First-principles data

KIBr (space group Cm, No. 8) was studied in HSE06 hybrid DFT (remark: doubtful: it includes the strain energy of another functional's geometry), where its formation energy equals -1.21 eV per atom. Rb3RhClF5 (space group Cm, No. 8) was studied in DFT-LDA (remark: doubtful: it includes the strain energy of another functional's geometry), where its formation energy equals -2.31 eV per atom. Within DFT (PBEsol), BaScAuSe3 (space group P2_1/m, No. 11) is found to have a formation energy of -1.42 eV per atom. Co3Cu3C2 (space group R32, No. 155) was studied in PET-OMat-S (machine-learned potential), where its shear modulus (Hill average) equals 61.72 GPa, its Young's modulus (Hill average) equals 165.8 GPa, its elastic constant C11 equals 257.6 GPa, its elastic constant C12 equals 138.0 GPa, its elastic constant C13 equals 136.7 GPa and its elastic constant C33 equals 247.1 GPa. ZrNbGaC (space group P-6m2, No. 187) was studied in DFT (PBEsol), where its formation energy equals -0.72 eV per atom. CuAuSn6 (space group R-3) was studied in r2SCAN-L, where its density of states within about 0.2 eV of the Fermi level equals 0.458 states/eV per atom. Within GAM, ordered InAs0.875Sb0.125 (space group P-4m2, No. 115) ((001)-plane biaxial strain: +1.2%) is found to have a volume of 32.3 Å³ per atom. NiCu3Al (space group I4mm, No. 107) (external pressure of 5 GPa) was studied in r2SCAN meta-GGA, where its volume equals 11.4 Å³ per atom. Within DFT-LDA, FeWS2Se2 (space group C2/m, No. 12) (in the SnWS2Se2 lattice) (remark: doubtful) is found to have a spin polarisation near the Fermi level of -46.04 %. When unstrained Ta2B (I4/mcm) is measured, the volume is 13.56 Å³/atom (diffraction). Ta2B (space group I4/mcm) (+1.5% biaxial strain in the (001) plane) was studied in DFT (PBEsol), where its volume equals 13.6 Å³ per atom. Within PBEsol+D3(BJ), CsMgBiBr6 (space group P-31c, No. 163) (remark: doubtful: it includes the strain energy of another functional's geometry) is found to have a formation energy of -1.65 eV per atom. Cs4RbKSb2 (space group P-62m, No. 189) was studied in BEEF-vdW, where its calculated smallest direct gap equals 0.355 eV. Within HSE12s, Ta3NbSn2Se12 (space group P1, No. 1) is found to have a volume of 26.6 Å³ per atom. Within PET-MAD-S 1.6 (machine-learned potential), FrNa2Ag3Sb2 (space group R-3m, No. 166) is found to have a volume of 31.8 Å³ per atom. Within MN12-SX, MgGeAs2 (space group P-4m2, No. 115) is found to have a calculated band gap of 0.00 eV. Within vdW-DF-C09, InGaZnO4 (space group R3m, No. 160) (+1.5% shear, axes [11-20] and [1-100]) (remark: doubtful) is found to have a hole mass (harmonic mean over directions) of 1.120 m_e. AgInSiSe4 (space group I-4) was studied in r2SCAN-L, where its mean electron effective mass equals 0.20 electron masses. C16H11N3 (space group P-1, No. 2) (external pressure of 3 GPa) was studied in r2SCAN meta-GGA, where its calculated smallest direct gap equals 1.774 eV. alpha-ThSi2-type LaSi2 (space group I4_1/amd, No. 141) was studied in DFT (PBEsol) (remark: without LO-TO splitting), where its highest zone-center phonon frequency equals 410 cm⁻¹. Ge2Si11C (space group Imm2, No. 44) ((100)-plane biaxial strain: +0.8%) was studied in r2SCAN meta-GGA, where its calculated band gap equals 0.00 eV. Mg2SnO4 (space group C2/m, No. 12) (-0.75% uniaxial deformation along [100]) was studied in DFT-LDA (remark: doubtful), where its hole mass (harmonic mean over directions) equals 2.761 m_e. Pb2Hg2SSe3 (space group P3m1, No. 156) was studied in ωB97X, where its calculated smallest direct gap equals 5.016 eV. Measurements on CaTaNO2 (perovskite, Pnma) find a band gap of 2.4 eV. Within HSE06 hybrid DFT, CaTaNO2 (space group P4mm, No. 99) is found to have a calculated band gap of 3.47 eV. PdGe2 (space group Cmce, No. 64) (in the CoGe2 lattice) was studied in HSE06 hybrid DFT, where its density of states within about 0.4 eV of the Fermi level equals 0.255 states/eV per atom. Within DFT (PBEsol), Mn6FeInO2 (space group Fm-3m, No. 225) ((001)-plane biaxial strain: -2.4%) is found to have a volume of 11.7 Å³ per atom. Within DFT (PBEsol), TaFe4Zn (space group F-43m) is found to have a net magnetic moment of 0.93 μB per atom. Mg2Zn2S3Te (space group R3m, No. 160) was studied in revM11, where its calculated band gap equals 6.54 eV. Within MACE-MPA-0 (machine-learned potential), Sc4PdAg2Ga (space group R-3m, No. 166) is found to have a lowest optical phonon at the zone centre (negative if imaginary) of 49.60 cm⁻¹. Within r2SCAN meta-GGA, Na2InBiI6 (space group R3, No. 146) ((0001)-plane biaxial strain: +0.5%) (remark: doubtful) is found to have a mean electron effective mass of 0.65 electron masses. Within DFT (PBEsol), CoGa2Al6 (space group P-62m, No. 189) is found to have an elastic constant C33 of 97.79 GPa, an elastic constant C44 of 44.50 GPa, a Poisson's ratio (Hill average) of 0.284, a longitudinal speed of sound in a polycrystal of 5.898 km/s, a transverse speed of sound in a polycrystal of 3.238 km/s and an elastic Debye temperature of 430.2 K. RuRh2CoAl4 (space group R-3m, No. 166) was studied in HSE06 hybrid DFT, where its calculated band gap equals 0.00 eV. Within HSE06 hybrid DFT, SrMgAg2In2 (space group P-3m1, No. 164) is found to have a volume of 25.3 Å³ per atom.